Calculations on Ga2AlN3 (I-4m2, tetragonal) with GGA-PBEsol yield a mass per unit volume of 5.208 g/cm³, an avg. NN distance r_NN of 1.921 angstrom, a cell length a of 3.156 angstrom, a unit-cell parameter c of 13.35 angstrom and a mean distance between the gallium site and the 4 closest atoms of 1.947 angstrom.
With r²SCAN, we obtain for B2 RuAl (Pm-3m) a volume of 13 Å³ per atom. As measured, it has a volume of 13.39 Å³/atom (diffraction).
Calculations on L12 LaSn3 (Pm-3m, cubic) with GGA-PBEsol yield a polycrystalline shear modulus in the Voigt-Reuss-Hill approximation of 32.12 GPa, a VRH Young's modulus of 82.27 GPa, a C11 of 91.72 GPa, a C12 of 47.80 GPa, a C44 of 41.46 GPa and a highest Gamma-point phonon wavenumber of the calculated cell of 146.5 cm⁻¹. In experiments on LaSn3 (Pm-3m), the Young's modulus is 64 GPa (nanoindentation), the C11 is 70.5 GPa (295 K, inelastic neutron scattering), the C12 is 42 GPa (295 K, inelastic neutron scattering) and the C44 is 33.5 GPa (295 K, inelastic neutron scattering).
Calculations on In2SeS (R3m, rhombohedral) with LDA yield a calculated lowest direct bandgap of 0.433 eV.
Calculations on AlB2-type TiB2 (P6/mmm) (-1% biaxial strain in the (0001) plane) with GGA-PBEsol yield a DOS within ~0.2 eV of E_F of 0.128 states/eV per atom, a ħω_p (directional average) of 3.775 eV, an intraband plasma energy for polarisation parallel to the basal plane of 3.874 eV, an unscreened plasma frequency along c of 3.568 eV, a direction-averaged ρλ of 22.35 10⁻¹⁶ Ω m² and a resistivity–mean free path product in the basal plane of 20.55 10⁻¹⁶ Ω m².
With GGA-PBEsol, we obtain for In2BPSb2 (I-4m2, tetragonal) an incompressibility of 64 GPa.
Calculations on hexagonal La2O2S (P = 8 GPa) with HSE06@PBE yield a calculated band gap of 4.4 eV.
With GGA-PBEsol, we obtain for GaAs (biaxially strained by +4.5% in the (001) plane) a polycrystalline shear modulus in the Voigt-Reuss-Hill approximation of 39.22 GPa, a VRH Young's modulus of 95.06 GPa, a strain energy E_s of 28.46 meV atom⁻¹, an average in-plane stress (σ_xx + σ_yy)/2 (tensile > 0) of 4.338 GPa, a Poisson's ratio (Hill) of 0.212 and a polycrystalline longitudinal elastic wave velocity v_l of 4.605 km s⁻¹. When unstrained GaAs (F-43m) is measured, the shear modulus is 46.6 GPa, the Young's modulus is 116 GPa, the Poisson's ratio is 0.24 and the longitudinal speed of sound is 5.09 km/s (298 K).
Calculations on half-Heusler LiCdN with PET-OMAD-S (machine-learned potential) (remark: without LO-TO splitting) yield a top zone-centre optical mode of 334 cm⁻¹.
With HSE06@PBE, we obtain for MgHgS2 (P-4m2) (on the lattice of CdHgS2) a calculated lowest direct bandgap of 1.966 eV.
With GGA-PBE, we obtain for KLuS2 (R-3m, rhombohedral) a directionally averaged hole effective mass (harmonic mean) of 0.510 m_e.
With GGA-PBEsol, we obtain for NaCl-type TlBr a Poisson's ratio (Hill) of 0.345, a polycrystalline longitudinal elastic wave velocity v_l of 2.157 km s⁻¹, a transverse wave speed c_T in a polycrystalline solid of 1.050 km s⁻¹ and an elastic Debye temperature θ_D of 107.3 K. When TlBr (CsCl type, Pm-3m) is measured, the Poisson's ratio is 0.324 (single crystal, 293 K, Hill average of single-crystal constants, ultrasonic pulse), the longitudinal speed of sound is 2.142 km/s (single crystal, 298 K, Hill average of single-crystal constants, ultrasonic pulse) and the transverse speed of sound is 1.096 km/s (single crystal, 298 K, Hill average of single-crystal constants, ultrasonic pulse). When TlBr (cubic, Pm-3m) is measured, the Debye temperature is 116 K (single crystal).
Calculations on 2H-Ag (P = 4.5 GPa) with GGA-PBEsol (remark: without LO-TO splitting) yield a top zone-centre optical mode of 190 cm⁻¹.
With PET-OMAD-S (machine-learned potential), we obtain for low cristobalite (SiO2) a polycrystalline shear modulus in the Voigt-Reuss-Hill approximation of 37.88 GPa, a VRH Young's modulus of 55.63 GPa, a C11 of 50.60 GPa, a C12 of 1.75 GPa, a C13 of -8.36 GPa and a C33 of 40.24 GPa. Measurements on SiO2 (P41212) find a shear modulus of 39.1 GPa (low cristobalite), a Young's modulus of 65.2 GPa (Hill average of Brillouin-scattering elastic constants), a C11 of 59.4 GPa (single crystal, Brillouin scattering), a C12 of 3.8 GPa (single crystal, Brillouin scattering), a C13 of -4.4 GPa (Brillouin scattering) and a C33 of 42.4 GPa (single crystal, Brillouin scattering).
Calculations on HfTi2C2N (P-3m1, trigonal) with GGA-PBEsol yield a cell length a of 3.095 angstrom, a unit-cell parameter c of 7.578 angstrom, a mass per unit volume of 8.248 g/cm³ and an avg. NN distance r_NN of 2.165 angstrom.
Calculations on B1 KH with PET-OMAD-S (machine-learned potential) yield an incompressibility of 14 GPa. Measurements on KH (Fm-3m) find a bulk modulus of 15.6 GPa (powder, high-pressure X-ray diffraction).
With GGA-PBEsol, we obtain for Ir3Cu (P-6m2, hexagonal) an elastic Debye temperature θ_D of 368.2 K.
Calculations on CdCSe3 (R-3c) with GGA-PBEsol yield a mass per unit volume of 5.247 g/cm³, an avg. NN distance r_NN of 2.040 angstrom, a cell length a of 6.319 angstrom, a unit-cell parameter c of 19.85 angstrom and a mean radius of the first coordination shell around the selenium site of 1.853 angstrom.
With GGA-PBEsol, we obtain for D022 TaAl3 (I4/mmm, tetragonal) (biaxially strained by -2.4% in the (110) plane) a DOS within ~0.2 eV of E_F of 0.141 states/eV per atom, a ħω_p (directional average) of 1.890 eV, a direction-averaged ρλ of 54.26 10⁻¹⁶ Ω m², a strain energy E_s of 20.89 meV atom⁻¹ and an average in-plane stress (σ_xx + σ_yy)/2 (tensile > 0) of -9.406 GPa.
Calculations on K5Na3O4 (P-43m) with PET-OMAD-S (machine-learned potential) (remark: doubtful: the cell and its end members may not have kept one structure) yield an E_mix (ref. Na2O and K2O, both Fm-3m) of 57.79 meV atom⁻¹.
With MACE-MPA-0 (machine-learned potential), we obtain for cubic ZrC (P = 4 GPa) a volume of 13 Å³ per atom. Experimentally, ZrC (Fm-3m) at ambient pressure has a volume of 12.98 Å³/atom (298 K, diffraction).
Calculations on Na2LiCo3O6 (C2/m) with GGA-PBEsol yield a transverse wave speed c_T in a polycrystalline solid of 4.243 km s⁻¹ and an elastic Debye temperature θ_D of 677.3 K.
With LDA, we obtain for γ-TiAl (P4/mmm) (at 20 GPa) a DOS within ~0.2 eV of E_F of 0.815 states/eV per atom and a mean Fermi velocity ⟨v_F⟩ of 4.064 10⁵ m/s.
Calculations on fcc Pb with GGA-PBEsol yield a polycrystalline shear modulus in the Voigt-Reuss-Hill approximation of 12.13 GPa, a VRH Young's modulus of 33.48 GPa, a C11 of 54.68 GPa, a C12 of 42.77 GPa, a C44 of 19.45 GPa and a Poisson's ratio (Hill) of 0.381. When Pb (Fm-3m) is measured, the shear modulus is 5.4 GPa (polycrystal, rolled), the Young's modulus is 16 GPa (fcc, 298 K), the C11 is 49.66 GPa (fcc, single crystal, 296 K), the C12 is 42.3 GPa (single crystal, 298 K, adiabatic), the C44 is 14 GPa (single crystal, 298 K) and the Poisson's ratio is 0.44 (cast).